Compound; Symmetry; Case; Theory; Result; measured
CdHgZnSe3; Imm2; -; Stillinger-Weber (force field); atomic volume 26.1 A^3/atom; -
vacancy-ordered double perovskite Cs2SnCl6; -; -; MACE-MPA-0 (machine-learned potential); atomic volume 34.6 A^3/atom; volume = 30.77 Å³/atom (diffraction)
BaSrRuSnO6; I-4; -; PBE; "average DOS within approximately ±0.2 eV of the Fermi level 0.396 states/eV per atom; spin polarization P close to the Fermi level -98.45 %; largest single-site spin moment (m_max) 1.068 Bohr magnetons"; -
Sc3In2N5; R-3m; +1% uniaxial deformation along [0001]; vdW-DF-C09; average electron effective mass 0.36 m_e; -
beta-BiI; -; +1% uniaxial deformation along [100]; PBE+D3(BJ); atomic volume 39.8 A^3/atom; unstrained BiI (C2/m): volume = 39.78 Å³/atom (diffraction)
Al2PAs; F-43m; -; WC; computed bandgap energy 1.30 eV; -
MgZn2O3; C2; C2 configuration, 50% heteroatomic pairs; rigid-ion Morse (force field); configurational energy relative to the ordered C2 structure containing 56% unlike pairs -0.188 meV atom⁻¹; -
RuTeSe; Pmn2_1; -; r²SCAN; E_form -0.44 eV per atom; -